Task: estimate the WC result for V4GaC2P in No. 187.
Answer: density of electronic states g(E) within roughly 0.2 eV on either side of the Fermi level 0.532 states/eV per atom

Q: What does PET-OMAD-S (machine-learned potential) give for IrNiSi4 in No. 166?
A: The volume is 14.2 Å3/atom.

Task: estimate the GGA-PBEsol result for palmierite-type Ba3Nb2O8.
Answer: volume 17.0 Å3/atom
As measured, Ba3Nb2O8 (R-3m) has a volume of 17.29 Å³/atom (diffraction).

Q: What does GGA-PBEsol give for TiCo3Zn2 in No. 123?
A: The mass density is 8.434 g/cc, the ⟨d_NN⟩ is 2.466 angstrom, the cell parameter a is 2.899 angstrom, the unit-cell parameter c is 8.324 angstrom and the mean Ti-site bond distance (CN = 8) is 2.477 angstrom.

Q: What does r²SCAN give for Ti2TaMoNb2C6 in C2 (remark: doubtful: the cell and its end members may not have kept one structure)?
A: The energy of mixing ΔE_mix (reference states: TiTaNbC3 and TiMoNbC3, both in space group Imm2) is -3.687 meV atom⁻¹.

Q: What does PBEsol+DMFT give for CrNbHfN3 in No. 44?
A: The maximum dynamically screened moment of a d shell in the paramagnetic state is 2.441 Bohr magnetons and the largest equal-time local magnetic moment of any d shell is 2.825 Bohr magnetons.

Task: estimate the DFT-LDA result for AgNCO in No. 63 (+2% equibiaxial strain in (100), other strain components zero) (remark: doubtful: it relaxed to a cell whose proportions differ from the given one's by over 8%).
Answer: wavenumber of the lowest-lying optical phonon at the Brillouin zone centre (negative if imaginary) 14.62 cm-1

Q: What does PET-OMAD-S+D3(BJ) (machine-learned potential) give for LiCuInAlS4 in No. 82?
A: The B_0 is 65 GPa.

Q: What does r2SCAN+SOC give for Y3CuZrS7 in No. 186?
A: The conduction-band effective mass is 0.60 m₀.

Q: What does r2SCAN+rVV10 give for Cu3Au-type MnPt3 (-0.8% (110) biaxial strain)?
A: The density of electronic states g(E) within roughly 0.2 eV on either side of the Fermi level is 0.700 states/eV per atom, the mean Fermi velocity ⟨v_F⟩ is 4.785 10⁵ m/s, the spin polarization near the Fermi level is 21.94 % and the highest spin magnetic moment among all atomic sites is 4.027 Bohr magnetons.
As measured, unstrained MnPt3 (Cu3Au type, Pm-3m) has an ordered moment of 3.6 μB (for Mn, 77 K, neutron diffraction and magnetization).

Q: What does DFT-LDA give for Cs3AgBr4 in No. 221?
A: The ΔH_f is -1.43 eV per atom.

Task: estimate the r²SCAN result for ordered Sc0.75Al0.25N in No. 12.
Answer: computed band-gap energy 0.70 eV

Q: What does r2SCAN-L give for LiCu2Ge in Fm-3m?
A: The density of electronic states g(E) within roughly 0.2 eV on either side of the Fermi level is 0.239 states/eV per atom and the mean Fermi velocity ⟨v_F⟩ is 10.47 10⁵ m/s.

Q: What does GGA-PBEsol give for MgLu2Ag in Fm-3m?
A: The wavenumber of the lowest-lying optical phonon at the Brillouin zone centre (negative if imaginary) is 73.05 cm-1 and the mean free path of electrons at room temperature is 3.788 nm.

Task: estimate the ωB97X result for Bi3SbS3Te3 in Pm (-2.4% uniaxial strain along [010]).
Answer: computed min. direct gap 4.822 eV

Task: estimate the HSE result for In3AlP3Sb in Pmm2 (+3% biaxial strain in the (100) plane).
Answer: volume 27.5 Å3/atom